First-principles data

According to r2SCAN, Ti2MoPd (P4/mmm) has a cell parameter a of 3.165 angstrom and a length of lattice vector c of 6.239 angstrom.
According to r2SCAN, chlorine substituting for tellurium in stannite Cu2HgSiTe4 (I-42m) (1-in-16 replacement) has a cell parameter a of 6.130 angstrom, a length of lattice vector c of 11.93 angstrom, an average distance from the dopant site to its 4 nearest neighbors of 2.706 angstrom and a volumetric strain based on volume per atom of -0.021 %.
According to r2SCAN, tungsten substituting for calcium in MgZn2-type CaCd2 (1-in-12 replacement) has a cell parameter a of 5.930 angstrom, a length of lattice vector c of 9.552 angstrom, an average distance from the dopant site to its 16 nearest neighbors of 3.404 angstrom and a volumetric strain based on volume per atom of -2.615 %.
According to r2SCAN, Ca substituting for Nb in Nb2AlC MAX phase (P63/mmc) (25% Ca) has a cell parameter a of 3.175 angstrom, a length of lattice vector c of 14.64 angstrom, an average distance from the dopant site to its 3 nearest neighbors of 2.493 angstrom and a volumetric strain based on volume per atom of 9.846 %.
According to r2SCAN, tungsten substituting for gold in B11 TiAu (1-in-16 replacement) has a cell parameter a of 3.349 angstrom, a length of lattice vector c of 6.018 angstrom, an average distance from the dopant site to its 14 nearest neighbors of 3.017 angstrom and a volumetric strain based on volume per atom of 0.279 %.
At the rVV10 level, scandium substituting for calcium in CaGe3S4 (Pm) (1-in-4 replacement) shows a cell parameter a of 4.027 angstrom, a b-axis lattice constant of 3.892 angstrom, a length of lattice vector c of 11.22 angstrom, an average distance from the dopant site to its 6 nearest neighbors of 2.669 angstrom and a volumetric strain based on volume per atom of -1.956 %.
Measurements on WP2 (Cmc21) find a = 3.168, b = 11.165, c = 4.975 Å (295 K, X-ray diffraction, on the paper's own axes). According to r2SCAN, WP2 (Cmc21) has a cell parameter a of 3.182 angstrom, a b-axis lattice constant of 11.17 angstrom and a length of lattice vector c of 4.991 angstrom.
At the PBEsol level, cadmium substituting for aluminum (14-fold site) in LaCr4Al8 (C2/m) (1-in-16 replacement) shows a cell parameter a of 10.35 angstrom, a b-axis lattice constant of 8.995 angstrom, a length of lattice vector c of 5.019 angstrom, an average distance from the dopant site to its 14 nearest neighbors of 2.950 angstrom and a volumetric strain based on volume per atom of 1.499 %.
According to r2SCAN, Sr3PdSn3Bi2 (P-62m) has a cell parameter a of 8.226 angstrom, a length of lattice vector c of 4.633 angstrom, a ρ of 6.993 g cm⁻³, an avg. NN distance rNN of 3.111 angstrom and a shortest nearest-neighbor distance of 2.937 angstrom.
At the r2SCAN level, Zn substituting for Sn (site 3 of 3) in Ca2Ag3AlSn4 (C222) (1 in 12) shows a cell parameter a of 6.199 angstrom, a b-axis lattice constant of 6.234 angstrom, a length of lattice vector c of 12.33 angstrom, an average distance from the dopant site to its 5 nearest neighbors of 2.618 angstrom and a volumetric strain based on volume per atom of -1.423 %.
Measurements on TbTi2Ga4 (I4/mmm) find a = 6.704, c = 5.478 Å (YbMo2Al4 type). At the PBEsol level, TbTi2Ga4 (I4/mmm) shows a cell parameter a of 6.674 angstrom, a length of lattice vector c of 5.381 angstrom, a ρ of 7.394 g cm⁻³, an avg. NN distance rNN of 2.678 angstrom and a shortest nearest-neighbor distance of 2.626 angstrom.
At the PBEsol level, silicon substituting for gallium in MAX-phase Ti2GaN (1-in-8 replacement) shows a cell parameter a of 2.972 angstrom, a length of lattice vector c of 13.15 angstrom, an average distance from the dopant site to its 12 nearest neighbors of 2.845 angstrom and a volumetric strain based on volume per atom of -0.658 %.
At the HSE06 level, chlorine substituting for sulfur (site 1 of 3) in BaCaGeS4 (P21/m) (1-in-16 replacement) shows a cell parameter a of 6.738 angstrom, a b-axis lattice constant of 6.776 angstrom, a length of lattice vector c of 8.448 angstrom, an average distance from the dopant site to its nearest neighbor of 2.926 angstrom and a volumetric strain based on volume per atom of 1.187 %.
According to PBEsol, hafnium substituting for ruthenium in L12 NbRu3 (1-in-24 replacement) has a cell parameter a of 3.873 angstrom, an average distance from the dopant site to its 12 nearest neighbors of 2.825 angstrom and a volumetric strain based on volume per atom of 1.695 %.
Experiment gives Yb2CN2O2 (P-3m1) a = 3.641 Å (powder X-ray diffraction). At the r2SCAN level, Yb2CN2O2 (P-3m1) shows a cell parameter a of 3.644 angstrom and a length of lattice vector c of 8.155 angstrom.
According to HSE06, SrPb2Te3 (C2/m) has a cell parameter a of 4.656 angstrom, a b-axis lattice constant of 6.571 angstrom, a length of lattice vector c of 14.01 angstrom, a ρ of 6.857 g cm⁻³, an avg. NN distance rNN of 3.269 angstrom and a Te–neighbour distance averaged over the 6 closest atoms of 3.293 angstrom.